a calculation of effective masses (r2SCAN on HSE06's structure, without spin-orbit coupling) run on Cd2AlSbSe2 (Imm2) finished: average effective mass of holes = 0.36 mₑ, electron DOS mass = 0.11 mₑ, m*_e along the lightest axis = 0.11 mₑ, electron effective mass in the heaviest direction = 0.12 mₑ, energy separation to the next conduction band at the CBM = 1.92 eV, hole density-of-states effective mass = 0.97 mₑ
GGA-PBEsol run on NaLi2BiO4 (Cmmm, No. 65) finished: Fröhlich coupling constant for electrons = 2.37, E_b of the large electron polaron = 117.9 meV, Fröhlich coupling constant for holes = 6.55, optical dielectric constant entering the Fröhlich polaron model = 4.03, static dielectric constant used in the polaron calculation = 42.4, mean longitudinal optical phonon energy ħω_LO = 48 meV
r2SCAN+rVV10 run on Ga4SnS4 (Pa-3, No. 205) finished: static relative permittivity = 11.2
r²SCAN run on GaF3 (R-3c) finished: ε_inf = 2.23, lowest Γ-point optical vibrational wavenumber = 146 1/cm, highest zone-centre phonon wavenumber with the longitudinal-optical (LO) correction = 666 1/cm, average frequency of the IR-active modes = 241 1/cm
optB86b-vdW run on PbGe2Br3Cl3 (P1, No. 1) finished: mean atomic volume = 29.4 Å3/atom
HSE06 run on lithium zinc vanadate (Cmcm, No. 63) finished: calculated minimum direct band gap = 4.64 eV
r2SCAN+rVV10 run on ordered Cs0.5Rb0.5Au (R-3m, No. 166) finished: pressure derivative of the average refractive index (dn/dP) = 80.81 10⁻³ per GPa, highest AO figure of merit for longitudinal acoustic waves = 239.47 10⁻¹⁵ s³/kg, largest Brillouin scattering figure of merit n⁷p²/ρv = 882.3 10⁻⁹ m² s/kg
r2SCAN, of the electrons alone, at long wavelengths run on LiMgH3 (R3c, No. 161) finished: optical refractive index = 1.899, refractive index anisotropy (Δn) = 0.011
Boltzmann equation in PET-MAD, on a structure that the potential relaxed and DFT didn't run on NaYS2 (R-3m), temperature: 300 finished: isotropic average of the lattice thermal conductivity κ_l at 300 K from MLP-based BTE calculations = 5.41 W/mK, lattice thermal conductivity (LTC) along the highest-LTC direction, MLFF-based BTE, 300 K = 6.77 W/mK, phonon thermal conductivity κ_ph in the direction where it is lowest, from the Boltzmann equation with an ML potential at 300 K = 2.70 W/mK, ratio of largest to smallest principal lattice thermal conductivity at 300 K from the phonon Boltzmann equation with a machine-learnt potential = 2.51, MLIP-BTE average κ_lat at 300 K with no isotope scattering = 5.44 W/mK, mean relative phonon linewidth at 300 K (BTE, machine-learning potential) = 1.4 %
r²SCAN run on Ba3Au2 (P4/mbm, No. 127) finished: mean atomic volume = 37.1 Å3/atom
r2SCAN+rVV10 run on TlFeO2 (I-42d, No. 122) finished: maximum eigenvalue of the hole effective-mass tensor = 9.78 mₑ, splitting between the top two valence bands at the VBM = 0.48 eV, closest approach in energy of the next band to the lowest conduction band in the vicinity of the CBM = 0.28 eV, minimum splitting between the top two valence bands near the VBM = 0.23 eV
r2SCAN+rVV10 run on niobium oxide trifluoride (Cmcm, No. 63) finished: formation energy = -3.29 eV per atom
r²SCAN run on RbSbF4 (P21/m, No. 11) finished: mean atomic volume = 18.0 Å3/atom
HSE06 run on Li5AgAs2 (I-42d, No. 122) finished: formation energy = -0.66 eV per atom
r²SCAN run on K4Al3Si3O12Cl (P-43n, No. 218) finished: formation energy = -2.95 eV per atom
r2SCAN+rVV10 run on ZrNiIn (P-62m, No. 189) finished: largest intraband plasma frequency = 4.35 eV, plasma frequency ratio (largest/intermediate) = 6.2
GGA-PBEsol run on LaPd2Si2 (I4/mmm) finished: electrical resistivity of a square nanowire 8 nm wide at 300 K = 18.5 μΩ cm
GGA-PBE run on Zn3In2O6 (R3m, No. 160) finished: net spin moment = 0.00 Bohr magnetons per atom
r²SCAN run on LaPtN (P4/mmm) finished: formation energy = -1.06 eV per atom
r²SCAN run on HfSiS (P4/nmm, No. 129) finished: bulk resistivity at room temperature = 16.9 μΩ cm; vs lab value: resistivity 33 μΩ cm (PbFCl-type tetragonal, single crystal, in the basal plane, 300 K, electrical transport)
HSE06 run on α-divanadium pentoxide finished: calculated minimum direct band gap = 3.63 eV; vs lab value: smallest direct gap 2.3 eV (powder, diffuse reflectance)
r²SCAN run on PbSnI4 (C2/m, No. 12) finished: maximum eigenvalue of the hole effective-mass tensor = 1.36 mₑ, splitting between the top two valence bands at the VBM = 0.68 eV, closest approach in energy of the next band to the lowest conduction band in the vicinity of the CBM = 0.48 eV, minimum splitting between the top two valence bands near the VBM = 0.42 eV, energy separation between the CBM and the opposite-spin conduction band edge = 0.00 eV, abs(E_v↑ − E_v↓) = 0.00 eV
HSE06 run on Ba8Ti3SiS16 (Pm) finished: calculated minimum direct band gap = 3.11 eV
r2SCAN+U run on lithium molybdate(IV) (C2/m, No. 12) finished: D_calc = 4.67 g/cc, E_hull (compound itself excluded from the hull) = 4 meV per atom; vs lab value: Li2MoO3 (α, cubic, Fm-3m): density 4.89 g/cm³ (X-ray density, X-ray diffraction)